Calculated properties

Pb2CdTe3 (lead cadmium telluride) in #164 by r2SCAN (remark: doubtful: the gap is so narrow that the bands may be inverted) -> harmonic average of the effective mass of holes over crystal directions 0.372 m0
magnesia, -1.2% (111) biaxial strain by PBEsol -> harmonic average of the effective mass of holes over crystal directions 0.848 m0, VRH shear modulus G 132.3 GPa, polycrystalline Young's modulus (Hill) 315.4 GPa, strain-induced change in total energy 3.402 meV/atom, average in-plane stress (tensile positive) -4.911 GPa [experiment: MgO (Fm-3m): Young's modulus 310 GPa (at room temperature, on a single crystal); unstrained MgO (periclase, Fm-3m): shear modulus 129.4 GPa (298 K, Voigt-Reuss-Hill average)]
Al2BAs3 in #156 by BLYP -> V/N 21.7 Å3/atom
Al2NP in #115 by PBEsol (remark: without LO-TO splitting) -> highest optical phonon frequency at Γ 533 cm⁻¹
B2 cobalt monoaluminide in #221 by LDA -> V/N 11.0 Å3/atom
beta-lead difluoride, at 20 gigapascals by PBEsol -> polycrystalline Poisson's ratio ν (Hill average) 0.450, polycrystalline longitudinal elastic wave velocity vl 4.434 km s⁻¹, speed of sound (shear waves, polycrystal) 1.340 km s⁻¹, θD from the mean sound velocity 187.1 K [experiment: PbF2 (fluorite, Fm-3m) at ambient pressure: Poisson's ratio 0.334 (single crystal, 298 K, Hill average of single-crystal constants, resonance), longitudinal speed of sound 3.431 km/s (single crystal, 300 K, Hill average of single-crystal constants, ultrasonic pulse), transverse speed of sound 1.7 km/s (298 K, Hill average of single-crystal elastic constants, resonance); PbF2 (β, Fm-3m) at ambient pressure: Debye temperature 218 K]
HfMoC in P3m1 by PET-OMAD-S (machine-learned potential) -> min. optical phonon freq. at Γ (imag. as negative) 130.6 cm⁻¹
metallic rhodium, at 15 gigapascals by PBEsol -> B0 372 GPa [experiment: Rh (Fm-3m) at ambient pressure: bulk modulus 271.96 GPa]
zinc-blende ZnSe in F-43m, -2% biaxial strain in the (001) plane by HSE06@PBE -> calculated direct gap Eg,dir 2.404 eV [experiment: unstrained ZnSe (F-43m): band gap 2.67 eV (300 K, direct)]
Ag2CuAl in P3m1 by PBEsol -> intrinsic resistivity at 300 K 6.6 μΩ·cm
rock-salt InP in Fm-3m by PBEsol (remark: doubtful) -> intrinsic resistivity at 300 K 26.4 μΩ·cm
hcp hafnium metal in #194, at 4 gigapascals by r2SCAN -> intrinsic resistivity at 300 K 25.9 μΩ·cm [experiment: Hf (α hcp, P63/mmc) at ambient pressure: resistivity 30 μΩ cm]
TiCoCu2 intermetallic in #99 by PBEsol (remark: without LO-TO splitting) -> highest optical phonon frequency at Γ 294 cm⁻¹
BGaP2 in R3m by PBEsol -> speed of sound (shear waves, polycrystal) 4.605 km s⁻¹, θD from the mean sound velocity 606.2 K
HfPtSi (hafnium platinum silicide) in #216, +0.75% (111) biaxial strain by PBE0@PBE -> calculated direct gap Eg,dir 3.350 eV
B2 AuY in #221 by LDA -> density of states within about 0.2 eV of the Fermi energy 0.615 states/eV per atom, mean carrier speed at the Fermi energy 6.014 10⁵ m/s
zinc(II) oxide in #216, +1.2% (001) biaxial strain by HSE06@PBE -> calculated direct gap Eg,dir 2.388 eV [experiment: unstrained ZnO (zinc blende, F-43m): band gap 3.27 eV]
beta-GaCo by PBE -> density of states within about 0.2 eV of the Fermi energy 0.631 states/eV per atom, mean carrier speed at the Fermi energy 2.651 10⁵ m/s, VRH shear modulus G 66.17 GPa, polycrystalline Young's modulus (Hill) 176.6 GPa, elastic stiffness coefficient c11 220.3 GPa, elastic stiffness coefficient c12 155.9 GPa
hcp zinc metal in #194 by PBE -> density of states within about 0.2 eV of the Fermi energy 0.200 states/eV per atom, mean carrier speed at the Fermi energy 13.72 10⁵ m/s
hexagonal vanadium diboride, -0.75% uniaxial deformation along [11-20] by r2SCAN -> density of states within about 0.2 eV of the Fermi energy 0.380 states/eV per atom, mean carrier speed at the Fermi energy 5.118 10⁵ m/s, orientationally averaged unscreened plasma frequency 6.183 eV, ρ × λ (directional average) 7.189 10⁻¹⁶ Ω m², strain-induced change in total energy 0.905 meV/atom, uniaxial stress σ (positive in tension) -5.090 GPa
niobium metal, -0.75% (001) biaxial strain by GFN1-xTB (tight binding) -> V/N 19.0 Å3/atom [experiment: unstrained Nb (Im-3m): volume 17.98 Å³/atom (diffraction)]
cristobalite-type boron arsenate in #82, +1% (001) biaxial strain by r2SCAN -> strain-induced change in total energy 0.233 meV/atom, average in-plane stress (tensile positive) 0.705 GPa
HfVNb2N4 (hafnium vanadium niobium nitride) in #187 by PBEsol -> density of states within about 0.2 eV of the Fermi energy 0.256 states/eV per atom, VRH shear modulus G 185.4 GPa, polycrystalline Young's modulus (Hill) 465.7 GPa, elastic stiffness coefficient c11 579.8 GPa, elastic stiffness coefficient c12 183.3 GPa, elastic stiffness coefficient c13 174.0 GPa
AlBAs2 in P-4m2 by PBEsol -> VRH shear modulus G 61.54 GPa, polycrystalline Young's modulus (Hill) 152.1 GPa, Γ-point frequency of the computational cell's topmost phonon branch 603.8 cm⁻¹, polycrystalline Poisson's ratio ν (Hill average) 0.235, polycrystalline longitudinal elastic wave velocity vl 6.417 km s⁻¹, speed of sound (shear waves, polycrystal) 3.775 km s⁻¹
cubic boron monoarsenide by revPBE -> electron effective mass 0.30 m0
TaAl in Pm-3m by PBE -> heat of formation 0.08 eV atom⁻¹ [experiment: TaAl (phase not stated): formation enthalpy -19.2 kcal/mol (298 K)]
IrCuAl2 intermetallic in #123 by r2SCAN -> elastic stiffness coefficient c13 151.2 GPa, elastic stiffness coefficient c33 229.0 GPa, elastic stiffness coefficient c44 124.9 GPa, orientationally averaged unscreened plasma frequency 5.659 eV, intraband plasma frequency ωp (E ∥ ab) 5.123 eV, c-axis unscreened plasma energy 6.600 eV
KLiTe (potassium lithium telluride) in #129, at 4 gigapascals by mBJ+SOC (remark: doubtful) -> electron effective mass 0.74 m0
Zr3CN2 in #139 by PBEsol -> density of states within about 0.2 eV of the Fermi energy 0.270 states/eV per atom, VRH shear modulus G 174.6 GPa, polycrystalline Young's modulus (Hill) 427.4 GPa, elastic stiffness coefficient c11 483.2 GPa, elastic stiffness coefficient c12 188.1 GPa, elastic stiffness coefficient c13 110.7 GPa
Al2PAs in #156, +2.4% (11-20) biaxial strain by PBE -> calculated bandgap energy 1.43 eV
LaAu intermetallic in #63 by r2SCAN -> V/N 27.7 Å3/atom
zinc telluride by PBEsol -> polycrystalline Poisson's ratio ν (Hill average) 0.298, polycrystalline longitudinal elastic wave velocity vl 3.826 km s⁻¹, speed of sound (shear waves, polycrystal) 2.052 km s⁻¹, θD from the mean sound velocity 224.9 K [experiment: Poisson's ratio 0.31, longitudinal speed of sound 3.8 km/s (298 K), Debye temperature 226 K (sphalerite, 0 K)]